DFT results

| formula | symmetry | system | experiment | theory | result |
|---|---|---|---|---|---|
| ScV4Al8 | I4/mmm | Ga substituting for Al (10-fold site), 1 in 16 | - | r2SCAN | unit-cell parameter a 8.956 Å; unit cell dimension c 5.203 Å; avg. dopant–NN distance (10 neighbors) 2.747 Å; volume change per atom -0.175 % |
| Cs2LaBiSe4 | P2/m | Pb substituting for Bi, 1 in 4 | - | r2SCAN | unit-cell parameter a 7.642 Å; lattice constant b 4.431 Å; unit cell dimension c 8.769 Å; avg. dopant–NN distance (6 neighbors) 3.041 Å; volume change per atom 0.262 % |
| Ba<sub>2</sub>CdSb<sub>2</sub> | Cmc2<sub>1</sub>, orthorhombic | - | - | HSE06 | unit-cell parameter a 4.907 Å; lattice constant b 18.40 Å; unit cell dimension c 8.503 Å; theoretical density 5.457 g cm⁻³; mean nearest-neighbor separation 3.147 Å; shortest interatomic distance 2.917 Å |
| beta-Ge<sub>3</sub>N<sub>4</sub> | P6<sub>3</sub>/m, hexagonal | Ag at the Ge position, doped with 5.56% silver | - | r2SCAN | unit-cell parameter a 8.057 Å; unit cell dimension c 3.102 Å; avg. dopant–NN distance (4 neighbors) 2.052 Å; volume change per atom 1.795 % |
| Ca<sub>2</sub>IrPt<sub>3</sub>Si<sub>4</sub> | C222, orthorhombic | Zr at the Ca position, 1/6 substitution | - | r2SCAN | unit-cell parameter a 5.772 Å; lattice constant b 5.771 Å; unit cell dimension c 10.11 Å; avg. dopant–NN distance (16 neighbors) 3.167 Å; volume change per atom -1.122 % |
| Nb<sub>2</sub>VAu<sub>2</sub> | I4/mmm, tetragonal | Mo at the vanadium position, 1/5 substitution | - | r2SCAN | unit-cell parameter a 3.317 Å; unit cell dimension c 15.33 Å; avg. dopant–NN distance (14 neighbors) 2.969 Å; volume change per atom 0.431 % |
| Na2ZrSe3 | C2/m | Ca substituting for Na (site 1 of 3), 1 in 12 | - | r2SCAN | unit-cell parameter a 6.961 Å; lattice constant b 11.99 Å; unit cell dimension c 7.210 Å; avg. dopant–NN distance (6 neighbors) 2.950 Å; volume change per atom -0.735 % |
| CaZr<sub>2</sub>TeO<sub>8</sub> | Cmmm, orthorhombic | P at the O position (next to 1 Ca, 1 Te and 1 Zr), 1/16 substitution | - | r2SCAN | unit-cell parameter a 6.852 Å; lattice constant b 7.272 Å; unit cell dimension c 6.706 Å; avg. dopant–NN distance (3 neighbors) 2.330 Å; volume change per atom 8.458 % |
| Ti6PdSb | Pm-3 | - | - | r2SCAN | unit-cell parameter a 5.120 Å |
| ordered AlP<sub>0.5</sub>As<sub>0.5</sub> | Pmm2, orthorhombic | - | - | r2SCAN | unit-cell parameter a 3.944 Å; lattice constant b 3.944 Å; unit cell dimension c 16.73 Å |
| HfMoN | P4/nmm | O substituting for N, 1 in 8 | - | r2SCAN | unit-cell parameter a 3.172 Å; unit cell dimension c 7.828 Å; avg. dopant–NN distance (6 neighbors) 2.292 Å; volume change per atom -0.138 % |
| MnGaAl | Amm2, orthorhombic | - | - | PBEsol | unit-cell parameter a 4.206 Å; lattice constant b 5.227 Å; unit cell dimension c 8.406 Å; theoretical density 5.450 g cm⁻³; mean nearest-neighbor separation 2.471 Å; mean separation ⟨d⟩ between aluminum and its 10 closest neighbors 2.697 Å |
| WAs<sub>2</sub> | C2/m, monoclinic | - | a = 9.079, b = 3.318, c = 7.692 Å (on the paper's own axes) | r2SCAN | unit-cell parameter a 9.072 Å; lattice constant b 3.349 Å; unit cell dimension c 7.715 Å; β angle of the conventional unit cell 119.4 ° |
| TaSn<sub>2</sub>S<sub>2</sub>Se<sub>4</sub> | C2/m, monoclinic | - | - | r²SCAN+D3(BJ) | unit-cell parameter a 13.84 Å; lattice constant b 3.643 Å; unit cell dimension c 8.939 Å; theoretical density 6.045 g cm⁻³; mean nearest-neighbor separation 2.579 Å; β angle of the conventional unit cell 103.3 ° |
| Hf<sub>4</sub>AlP | I422, tetragonal | Ti at the Hf position, 1/16 substitution | - | r2SCAN | unit-cell parameter a 6.565 Å; unit cell dimension c 5.172 Å; avg. dopant–NN distance (15 neighbors) 3.155 Å; volume change per atom -0.943 % |
| Ba<sub>2</sub>Mg<sub>4</sub>Sn<sub>3</sub>Ge | C222, orthorhombic | Ag at the Mg position (site 3 of 3), 1/12 substitution | - | r2SCAN | unit-cell parameter a 6.828 Å; lattice constant b 6.818 Å; unit cell dimension c 12.10 Å; avg. dopant–NN distance (5 neighbors) 2.790 Å; volume change per atom -0.579 % |
| Ti2NbAl3 | P-3m1 | Ta substituting for Nb, 1 in 6 | - | r2SCAN | unit-cell parameter a 4.531 Å; unit cell dimension c 5.503 Å; avg. dopant–NN distance (14 neighbors) 2.909 Å; volume change per atom -0.013 % |
| LuCuAs2 | P4/nmm | - | - | r2SCAN | unit-cell parameter a 3.831 Å; unit cell dimension c 9.751 Å |
| Tl<sub>2</sub>Se<sub>3</sub> | C2/c, monoclinic | - | - | r2SCAN | unit-cell parameter a 12.79 Å; lattice constant b 6.385 Å; unit cell dimension c 7.595 Å; theoretical density 7.437 g cm⁻³; mean nearest-neighbor separation 2.732 Å; β angle of the conventional unit cell 111.7 ° |
| Ti7Nb3Ga3Sb3 | P-62m | - | - | r2SCAN | unit-cell parameter a 7.843 Å; unit cell dimension c 5.286 Å |
| Zn4SSe3 | I-42m | - | - | r2SCAN | unit-cell parameter a 5.599 Å; unit cell dimension c 11.17 Å |
| wurtzite ZnS | P63mc | - | a = 3.82, c = 6.26 Å (wurtzite, 300 K), density = 4.09 g/cm³ (wurtzite 2H, X-ray density) | HSE06 | unit-cell parameter a 3.830 Å; unit cell dimension c 6.276 Å; theoretical density 4.058 g cm⁻³; mean nearest-neighbor separation 2.347 Å; mean separation ⟨d⟩ between sulfur and its 4 closest neighbors 2.348 Å |
| Cr<sub>5</sub>Al<sub>8</sub> | R3m, rhombohedral | Fe at the Cr position (next to 3 Al and 9 Cr), 1/10 substitution | - | PBEsol | unit-cell parameter a 12.69 Å; unit cell dimension c 7.690 Å; avg. dopant–NN distance (12 neighbors) 2.467 Å; volume change per atom -0.728 % |
| CaBiS<sub>2</sub>Br | C2/m, monoclinic | O at the S position (4-fold site), 1/12 substitution | - | r2SCAN | unit-cell parameter a 13.40 Å; lattice constant b 4.027 Å; unit cell dimension c 9.966 Å; avg. dopant–NN distance (4 neighbors) 2.371 Å; volume change per atom -2.593 % |
| Cd<sub>2</sub>HgS<sub>3</sub> | P3m1, trigonal | - | - | r2SCAN | unit-cell parameter a 4.176 Å; unit cell dimension c 10.21 Å |
| V<sub>4</sub>WRu | Cmmm, orthorhombic | - | - | r2SCAN | unit-cell parameter a 4.245 Å; lattice constant b 9.042 Å; unit cell dimension c 4.248 Å; theoretical density 9.954 g cm⁻³; mean nearest-neighbor separation 2.597 Å; shortest interatomic distance 2.589 Å |
| SrB<sub>2</sub>PtO<sub>6</sub> | R-3, rhombohedral | Zn at the B position, 1/8 substitution | - | r2SCAN | unit-cell parameter a 4.910 Å; unit cell dimension c 16.82 Å; avg. dopant–NN distance (3 neighbors) 1.897 Å; volume change per atom 1.523 % |
| Cd<sub>2</sub>Zn<sub>5</sub>S<sub>5</sub>Te<sub>2</sub> | R3m, rhombohedral | - | - | HSE06 | unit-cell parameter a 4.078 Å; unit cell dimension c 70.07 Å |
| PdAu<sub>8</sub> | I4/mmm, tetragonal | - | - | r2SCAN | unit-cell parameter a 8.679 Å; unit cell dimension c 4.110 Å; theoretical density 18.05 g cm⁻³; mean nearest-neighbor separation 2.870 Å; shortest interatomic distance 2.861 Å |
| KGa<sub>3</sub> | F222, orthorhombic | Hg at the Ga position (6-fold site), 1/18 substitution | - | r2SCAN | unit-cell parameter a 8.809 Å; lattice constant b 8.862 Å; unit cell dimension c 14.86 Å; avg. dopant–NN distance (6 neighbors) 2.790 Å; volume change per atom 1.315 % |
| RbCrSe<sub>2</sub> | R3m, rhombohedral | - | - | r2SCAN | unit-cell parameter a 3.850 Å; unit cell dimension c 23.26 Å |
| In<sub>2</sub>Ga<sub>2</sub>AlN<sub>5</sub> | Cm, monoclinic | - | - | HSE06 | unit-cell parameter a 10.90 Å; lattice constant b 3.286 Å; unit cell dimension c 8.099 Å |